Simulation summary

## rhombohedral Zn7S2Se2Te3 (R3m, rhombohedral)
r2SCAN results
lowest Γ-point phonon frequency excluding acoustic modes (imaginary reported as negative): 26.50 cm-1

## 4H-metallic silver (P6_3/mmc, hexagonal), [11-20] axis strained uniaxially by -1.2%
EAM (force field) results
remark: without LO-TO splitting
highest Γ-point phonon frequency: 171 cm-1

## monoclinic Ge2SSe3 (Cm, monoclinic), -3.6% biaxial strain parallel to (001), zero out-of-plane strain
QSGW results
calculated minimum direct band gap: 2.977 eV

## BaCu3O4 (Cmmm), +1.5% uniaxial strain along [001]
CHGNet 0.3.0 (machine-learned potential) results
atomic volume: 15.4 A^3/atom
observed: unstrained BaCu3O4 (Cmmm): volume 14.97 Å³/atom (diffraction)

## tetragonal CoMoNb2 (P4/mmm, tetragonal), [001] axis strained uniaxially by +3.6%
r2SCAN results
net magnetization: 0.34 μB per atom

## Nb4Co3Ir (I4/mmm), -1.5% uniaxial strain along [110]
HSE06 results
calculated E_g: 0.00 eV

## CuCNSe (P63mc), on the lattice of CuCNS
RS-DDH results
calculated E_g: 2.86 eV

## rhombohedral Al2In2PSb3 (R3m, rhombohedral), -3% (0001) biaxial strain
HSE06 results
mean density of states in a window of roughly ±0.2 eV centred on E_F: 0.025 states/eV per atom
ΔE vs. the undeformed cell: 19.52 meV/atom
mean in-plane normal stress in the tension-positive convention: -3.652 GPa

## orthorhombic Al5RhMoNb (Pmm2, orthorhombic)
PBEsol results
room-temperature resistivity: 92.7 micro-ohm cm

## SrCuZn2In (Imm2), on the lattice of SrAgZn2In
r2SCAN results
room-temperature resistivity: 21.0 micro-ohm cm

## antiperovskite SnSr3O (Pm-3m, cubic), -2.4% (001) biaxial strain
r²SCAN+SOC results
ΔE vs. the undeformed cell: 11.58 meV/atom
mean in-plane normal stress in the tension-positive convention: -2.994 GPa

## tetragonal AgPtTi4 (P4/mmm, tetragonal)
PBEsol results
mean density of states in a window of roughly ±0.2 eV centred on E_F: 0.583 states/eV per atom
G_Hill: 56.11 GPa
Young's modulus (Voigt–Reuss–Hill average): 149.1 GPa
single-crystal elastic constant C11: 213.1 GPa
single-crystal elastic constant C12: 105.2 GPa
single-crystal elastic constant C13: 129.4 GPa